DFT results

- InS (space group P-6m2), at 1.5 GPa: PBE+D3(BJ) atomic volume 24.9 Å³/atom; vs expt.: InS (Pnnm) at ambient pressure: volume = 23.29 Å³/atom (diffraction)
- α-quartz SiO2 (space group P3221), biaxially strained by -1% in the (0001) plane: DFT-r2SCAN (remark: doubtful: the differences between the cells may be largely numerical noise or rounding) electron band mass 0.49 m_e; vs expt.: SiO2 (amorphous): electron mass = 0.5 m_e (film, tunnelling effective mass, thermally grown thin oxide, Fowler-Nordheim tunnelling)
- tetragonal O2 Ti1 (space group P42/nmc), constrained to the ZrO2 lattice: DFT (LDA) calculated E_gap 1.64 eV; vs expt.: unstrained O2 Ti1 (anatase, I41/amd): band gap = 3.2 eV
- Ca1 Cd1 Cl4, ultrathin sheet: MACE-MPA-0 (machine-learned potential) wavenumber of the lowest-lying optical phonon at the Brillouin zone centre (negative if imaginary) 54.83 cm^-1